DFT results

Compound; Symmetry; Case; Theory; Result; lab value
Ni5InAl4; P4/mmm; -; DFT-r2SCAN; "d_NN(Ni–Al) 2.45 Å; d_NN(Ni–In) 2.73 Å"; -
PaSc2K2S6; C2/m; -; r²SCAN+rVV10; magnetic moment per atom 0.09 μ_B/atom; -
Zn4ScY; F-43m; -; DFT-r2SCAN; "small-sphere absorption in water over the 400–700 nm range 23 μm²/μm³; small-sphere absorption in water over the 700–1350 nm range 4.6 μm²/μm³"; -
Mo2WVNb; P21/m; -; DFT-r2SCAN; mean atomic volume 15.6 Å³ per atom; -
Mg4RhCu; I422; -; DFT-r2SCAN; mean atomic volume 17.9 Å³ per atom; -
Ca2LaAgTe4; P2/m; -; r²SCAN+rVV10 shifted to the HSE06 gap; "calculated absorption onset energy minus bandgap 1.06 eV; direct absorption onset at α = 10 μm⁻¹ 2.72 eV; absorption coefficient at 589 nm from direct transitions 0.46 per μm; η_max of an ideal 0.5 μm thick solar cell (direct transitions only) 11.0 %"; -
Nb2CoCaN4; Cmcm; -; DFT-r2SCAN; mean atomic volume 11.2 Å³ per atom; -
Sn2Pd2Y; I4/mmm; -; DFT-r2SCAN; calculated band-gap energy (incl. SOC) 0.00 eV; -
LaIrSn2; Cmcm; 193Ir Mössbauer spectrum; DFT-r2SCAN; Ir IS vs. Ir metal -0.02 mm/s; -
Zn4Ag4Mg3; I4/mmm; -; DFT-r2SCAN; "lightness (L*) 86; a* coordinate in CIELAB color space 0.00; b* coordinate in CIELAB colour space -2; chroma (C*_ab) 2"; -
Al2In3Ti3; P-62m; -; DFT-r2SCAN; E_form -0.27 eV atom⁻¹; -
Rh3LaBP; Cmcm; -; DFT-r2SCAN; "lanthanum 5d occupation number per atom 1.9; E_F-referenced center of mass of the occupied La 5d partial DOS -3.06 eV; lanthanum 4f occupation number per atom 0.2; E_F-referenced center of mass of the occupied La 4f partial DOS -2.07 eV; rhodium 4d occupation number per atom 8.2; E_F-referenced center of mass of the occupied Rh 4d partial DOS -3.29 eV"; -
La2Ni4SnSb3; P-4m2; -; DFT-r2SCAN; maximum ρλ over the transport axes 24.0 ×10⁻¹⁶ Ω m²; -
Ni2LaP2; I4/mmm; -; DFT-r2SCAN; "average QTAIM atomic volume of La 20.5 Å³; average QTAIM atomic volume of Ni 11.6 Å³; average QTAIM atomic volume of P 18.2 Å³"; -
Al3Zn2La3; Cmcm; -; DFT-r2SCAN; "Re(ε) at 633 nm -1.6; imaginary permittivity ε″ at 633 nm 25"; -
mawsonite SnFe2Cu6S8; -; -; DFT-r2SCAN; "shear modulus of elasticity 32.4 GPa; modulus of elasticity 85.2 GPa; Poisson's ratio 0.31; density 4.73 g/cc; bulk modulus 76.5 GPa; universal elastic anisotropy index 0.45"; density = 4.65 g/cm³ (mawsonite, X-ray density, X-ray diffraction)
Mo2Y5LiO12; Cm; -; r²SCAN+U; "mean Bader effective charge Q_B of Li 0.88 e; mean Bader effective charge Q_B of Y 2.24 e; mean Bader effective charge Q_B of Mo 2.26 e; mean Bader effective charge Q_B of O -1.38 e"; -
Ga6Ca5Sr; Cmmm; -; DFT-r2SCAN; mean atomic volume 25.1 Å³ per atom; -
Ga3Zn4PdLa2; P-4m2; -; DFT-r2SCAN; E_form -0.59 eV atom⁻¹; -
Co10WB3; Fm-3m; -; DFT-r2SCAN; "magnetisation μ_0M 0.91 T; spin polarisation at the Fermi level -48 %"; -
GaTi2; P63/mmc; -; DFT-r2SCAN; E_form -0.46 eV atom⁻¹; formation enthalpy = -117 kJ/mol, or -0.4042 eV/atom (powder, 298 K, direct synthesis calorimetry)
Na2MgMn2O6; C2/m; -; r²SCAN+U; "distance to the convex hull 0.0 meV atom⁻¹; density 3.86 g/cc"; -
K3ScS3; C2/m; -; r²SCAN+rVV10 shifted to the HSE06 gap; "RI (long-wavelength limit) 1.86; ε_inf 3.46; refractive index at 589 nm 1.93; long-wavelength birefringence 0.077; birefringence at a wavelength of 589 nm 0.089; V_d 18"; -
CuLa3O; Cmcm; -; DFT-r2SCAN; mean atomic volume 24.4 Å³ per atom; -
CoCu2LaBa2O7; Pmmm; -; r²SCAN+U; "K/G 1.99; longitudinal speed of sound 5.54 km/s; shear wave velocity 3.04 km/s; average speed of sound 3.39 km/s; Debye temperature 420 K; minimum lattice thermal conductivity 1.1 W/m·K"; -
Sc3S2; R-3c; -; DFT-r2SCAN; d_NN(Sc–S) 2.51 Å; -
AmCo4O8; C2/m; -; r²SCAN+U; "mean Bader effective charge Q_B of Co 1.49 e; mean Bader effective charge Q_B of Am 2.39 e; mean Bader effective charge Q_B of O -1.05 e"; -
Ba3Li4As4; Immm; -; r²SCAN+SOC; "spin-orbit-induced spin splitting in the valence band 0.00 meV; spin-splitting coefficient α_VB 0.00 eV Å; CB spin splitting 0.00 meV; CB spin-splitting coefficient α 0.00 eV Å"; -
Mg2RhBi5; Cmcm; -; r²SCAN+rVV10; "hyperbolic window width 0.00 eV; average imaginary part of the interband relative permittivity (800–2500 nm) 47"; -
C10H8N6; P21; -; r²SCAN+rVV10; E_form 0.07 eV atom⁻¹; -
AuPbCl3; P21/c; -; r²SCAN+rVV10; "distance to the convex hull 46 meV atom⁻¹; cohesive energy per atom 3.13 eV atom⁻¹; density 6.68 g/cc; DFT+SOC formation energy -0.887 eV atom⁻¹"; -
SnMg2SiN4; I-42m; -; DFT-r2SCAN; "shear modulus of elasticity 86.8 GPa; modulus of elasticity 221 GPa; Poisson's ratio 0.28; density 4.33 g/cc; bulk modulus 164 GPa; universal elastic anisotropy index 1.4"; -